DFT results

When a (001) slab of orthorhombic InN3Sc2 [Immm, no. 71] (19.2 Å slab) is calculated with DFT (PBE) (remark: doubtful: it includes the strain energy of another functional's geometry), the E_surf is 2.5 J/m2.
We ran SevenNet-0+D3(BJ) (machine-learned potential) on a neutral N-site vacancy in orthorhombic N2OSi2 [Cmc21, no. 36] (30-atom supercell, elemental reference states) and found that its formation energy E_f is 5.3 eV.
When tetragonal NbO6Sr2Ti [I4/m, no. 87] is calculated with DFT (PBEsol), the electronic DOS in a window of about ±0.4 eV centered on the Fermi energy is 0.208 states/eV per atom.
When NbTe4 [P4/mcc] is calculated with PET-OMat-S (machine-learned potential), the C44 is 10.30 GPa, the VRH Poisson's ratio is 0.298, the aggregate compressional wave velocity VP is 2.552 km/s, the shear sound speed (polycrystalline) is 1.368 km/s and the elastic Debye temperature θD is 146.4 K.
We ran r2SCAN+D3(BJ) on a H-for-O substitution (2-fold site) in tetragonal HfO6Sr2Zr [I4/m, no. 87] (on 1 of 18 sublattice sites) and found that its substitutional energy is 6.6 eV.
When a nanosheet of GaS is calculated with DFT (PBEsol), the unit-cell edge length a is 3.567 Å, the length of lattice vector b is 6.176 Å, the average nearest-neighbour interatomic distance is 2.329 Å, the thickness excluding van der Waals radii is 4.612 Å and the average bond length from Ga to its 4 closest atoms is 2.356 Å.
We ran HSE06 hybrid DFT on bct Si [I4/mmm, no. 139] and found that its calculated band gap is 0.8 eV. As measured, Si (phase not stated) has a band gap of 1.12 eV (298 K, indirect, bulk).
We ran optB88-vdW on an O-for-N substitution (next to 2 Nb and 4 Ta) in orthorhombic N2NbTa [Pmm2, no. 25] (doped with 25% oxygen) (remark: doubtful) and found that its electronic DOS in a window of about ±0.4 eV centered on the Fermi energy is 0.319 states/eV per atom.
When a (100)-oriented film of Ni5Pd (roughly 8 Å in thickness, a {110} face of the cubic parent, outermost nickel substituted with platinum) is calculated with PBE+rVV10L, the total magnetic moment per atom is 0.5 Bohr magnetons per atom.
When orthorhombic HfO8Sn2Zr [P222, no. 16] is calculated with SevenNet-0 (machine-learned potential), the atomic volume is 12 Å³ per atom.
When monoclinic B2MgO6Sr2 [C2/m, no. 12] is calculated with MACE-MPA-0+D3(BJ) (machine-learned potential), the atomic volume is 11 Å³ per atom. When it is measured, the volume is 11.35 Å³/atom (113 K, diffraction).
When alpha-GeTe (-1.6% biaxial strain in the (0001) plane) is calculated with DFT (PBEsol), the unit-cell edge length a is 4.096 Å and the unit-cell parameter c is 10.57 Å. Experimentally, unstrained GeTe (rhombohedral, R3m) has a = 4.156, c = 10.663 Å (hexagonal axes).
We ran DFT (PBE) on IrAuIn4 [R-3m] and found that its formation energy from the elements is -0.2 eV atom⁻¹.
When a (100)-oriented film of Mg5O6Zn (approximately 13 Å thick, with Sn on the outermost Mg sites) is calculated with DFT (PBEsol), the EA is 3.3 eV.
When a (11-20) slab of trigonal CdS2SeZn2 [P3m1, no. 156] (5.9 Å slab) is calculated with PBE+D3(BJ), the EA is 3.9 eV.
We ran PW91 on a (100) slab of tetragonal CoNi2Si6 [I4/mmm, no. 139] (7.6 Å slab) (remark: doubtful: it includes the strain energy of another functional's geometry) and found that its E_surf is 1.4 J/m2.